Calculations on Ti3Cu in Pm-3m (+1% biaxial strain in the (110) plane, other dimensions held) with PBEsol (remark: doubtful) yield a ⟨σ∥⟩ (tension positive) of 2.571 GPa.
Calculations on La3Ag2NiGa2Sn in Ima2 with PBEsol yield a volume per atom of 22 Å3/atom.
With r2SCAN, we obtain for lithium potassium tungstate (KLiWO4) in I-4 a volume per atom of 19 Å3/atom.
With PBEsol, we obtain for indium nitride (InN) in P42/mnm an elastic stiffness coefficient c44 of 42.73 GPa, a Poisson's ratio (Hill) of 0.340, an empirical-model Hv of 6.752 GPa, a vL (polycrystal) of 5.294 km/s, a polycrystalline transverse sound velocity of 2.604 km/s and a Debye characteristic temperature from elastic data of 343.9 K. In experiments on InN (P63mc), the nanoindentation hardness is 8.8 GPa (295 K, nanoindentation on the basal faces). In experiments on InN (wurtzite, P63mc), the Debye temperature is 660 K (calorimetric, calorimetry).
With MACE-MPA-0 (machine-learned potential), we obtain for CaAs in P-62m (-1% [0001] uniaxial strain) a strain energy per atom of 0.754 meV atom⁻¹ and an axial stress under uniaxial loading (tensile positive) of -0.925 GPa.
With r2SCAN-L, we obtain for ordered BiTeI0.5Cl0.5 in P3m1 a CBM effective mass of 0.27 m_e.
With OFR2, we obtain for ordered Ga0.125Al0.875Sb0.25As0.75 in Pm a CBM effective mass of 0.29 m_e.
Calculations on Au4Ag2Cd3 in C2/m with vdW-DF-cx yield a calculated bandgap energy of 0.0 eV.
Calculations on VSc2AsO8 in Amm2 with SevenNet-0 (machine-learned potential) (remark: without LO-TO splitting) yield a highest-frequency Γ mode without LO–TO splitting of 897 cm-1.
With r2SCAN0+SOC, we obtain for ZnNaP in P-6m2 a volume per atom of 21 Å3/atom.
With WC, we obtain for NaLiHfF6 in P312 (remark: doubtful) a CBM effective mass of 4.95 m_e.
With r2SCAN, we obtain for RuMo2 in P-3m1 an enthalpy of formation of 0.2 eV/atom.
Calculations on 2H-AgInO2 in P63/mmc with r2SCAN yield a volume per atom of 15 Å3/atom. In the lab, AgInO2 (R-3m) shows a volume of 14.63 Å³/atom (diffraction).
Calculations on CoGaGe in P4/nmm with vdW-DF2 yield a net magnetization of 0.2 μB per atom.
With r2SCAN, we obtain for Pt4S in P-421c a volume per atom of 15 Å3/atom.
Calculations on HMnOI in Cmc21 with HSE06 yield a max. atomic spin moment ms of 4.581 Bohr magnetons.